MnFeNi6 intermetallic [P4/mmm]
functional: PET-OMat-S (machine-learned potential)
remark: without LO-TO splitting
top zone-centre optical mode: 283 cm^-1

Ba2ZnAl intermetallic [Imm2]
functional: DFT (r2SCAN)
formation energy per atom: -0.17 eV per atom

CrRuIrGa intermetallic [R3m], uniaxially strained by +2% along [1-100]
functional: DFT (r2SCAN)
net magnetization: 0.00 Bohr magnetons per atom

Ni2Cu3 [Immm]
functional: EAM (force field)
Voigt–Reuss–Hill shear modulus: 68.12 GPa
aggregate Young's modulus Y (VRH): 174.2 GPa
ν_H: 0.279
speed of sound (longitudinal, polycrystalline): 4.987 km s⁻¹
polycrystalline transverse sound velocity: 2.762 km s⁻¹
elastic-constant Debye temperature T_D: 406.4 K

C14H22CuN4 [P-1], at 1 GPa
functional: DFT (LDA)
highest spin moment of any atom: 0.482 μ_B

carbon dioxide [Cmce]
functional: r²SCAN+D3(BJ)
cell volume per atom: 13.6 Å^3/atom
experimental value: CO2 (Pa-3): volume 14.82 Å³/atom (150 K, diffraction)

C2H6Hg2O6S2 [C2/c], at 6 GPa
functional: HSE06+D3(BJ)
average electron effective mass: 0.70 mₑ

copper silver titanium telluride (Cu3AgTiTe4) [I222], -2.4% biaxial strain in (001), no Poisson relaxation
functional: TASK
computed E_g^dir: 1.450 eV

ZrRuFeAl [F-43m]
functional: MACE-MPA-0 (machine-learned potential)
Voigt–Reuss–Hill shear modulus: 88.08 GPa
aggregate Young's modulus Y (VRH): 223.7 GPa
elastic stiffness constant C11: 286.8 GPa
elastic stiffness constant C12: 99.67 GPa
elastic stiffness constant C44: 84.60 GPa
ν_H: 0.270

Zn3InAlSe6 [R3], +1.5% biaxial strain in the (0001) plane
functional: DFT (r2SCAN)
photon energy at which the absorption coefficient reaches 10 μm⁻¹: 3.204 eV
reflectivity R(λ = 589 nm): 22.32 %
optical constant n at 589 nm: 2.784
k at 589 nm: 0.128
optical constant n at 193 nm: 2.373
k at 193 nm: 2.006

Au2PdSn4 intermetallic [R-3m]
functional: DFT (r2SCAN)
crystal density: 10.06 g cm⁻³
average nearest-neighbor distance: 2.767 Å
unit-cell edge length a: 4.432 Å
unit-cell parameter c: 28.41 Å
avg. NN distance at the Pd site (8 neighbors): 2.794 Å

CuCo5 intermetallic [Cmmm]
functional: hybrid DFT (HSE06)
remark: doubtful: the cell isn't fully relaxed
computed energy gap: 0.00 eV

C3Si [Pmma], +4.5% biaxial strain in (001), no Poisson relaxation
functional: GFN1-xTB (tight binding)
strain energy per atom: 64.02 meV atom⁻¹
half-trace of the in-plane stress tensor (compression negative): 25.18 GPa

tantalum ruthenium chromium nitride (TaRu2CrN4) [R3m]
functional: hybrid DFT (HSE06)
highest spin moment of any atom: 2.860 μ_B

Mo3Fe [Pm-3n], on the lattice of V3Fe
functional: DFT (PBEsol)
remark: doubtful: two programs disagree under PBEsol
net magnetization: 0.12 Bohr magnetons per atom

palladium platinum selenide (PdPt3Se8) [R-3]
functional: PET-OMat-S (machine-learned potential)
cell volume per atom: 20.4 Å^3/atom